First-principles data

Crystal  Space group  System  lab value  Theory  Remark  Theoretical band-gap energy [eV]
TaMoS2Se2  -  isolated sheet, uniaxial Δa/a0 = +1%, with a the shortest lattice vector  -  DFT-LDA  -  0.0
CrNi6Al  P4/mmm  lattice fixed to that of CrNi6Sn  -  PBEsol+SOC  -  0.0
CaNiF6  R-3  ε_biax = +3.6% in the (11-20) plane, all other strains zero  -  HSE06 hybrid DFT  -  4.3
orthorhombic PbO  -  under 2 GPa  PbO (Pbcm) at ambient pressure: band gap 2.7 eV (at an unstated temperature)  HSEsol  -  2.9
MgTi2O4  Cmcm  -1.5% biaxial strain in the (001) plane  -  GFN1-xTB (tight binding)  -  0.0
HgIn4P4Se  R3m  -  -  r2SCAN meta-GGA  -  0.6
SrCaTi2O6  Pmn2_1  lattice fixed to that of SrCaZr2O6  -  HSE06 hybrid DFT  -  4.1
Pd2Co3Pt2Ni  I-4m2  ε_biax = +1.5% in the (100) plane, all other strains zero  -  HSE06 hybrid DFT  -  0.0
P4Te3S3  Cm  lattice fixed to that of As4Te3S3  -  HSE06+D3(BJ)  doubtful: a control may not isolate what it is meant to, or may not be quite as described  1.0
MnPdPtO6  P-31c  ferromagnetic  -  HSE06 hybrid DFT  -  2.4
In4PSb3  I222  -  -  r2SCAN meta-GGA  -  0.0
MnCo3  P4/mmm  -  -  r2SCAN meta-GGA  -  0.0
Co2PdAl4  Imm2  -  -  r2SCAN+rVV10  -  0.0
VW3O8  Immm  -3.6% uniaxial strain along [001], other dimensions held  -  HSE06 hybrid DFT  -  0.0
SiC  Imm2  -  SiC (phase not stated): band gap 2.86 eV (indirect)  vdW-DF2  -  0.0
CsPH  C2/m  on the lattice of CsAsH  -  HSE06 hybrid DFT  -  1.4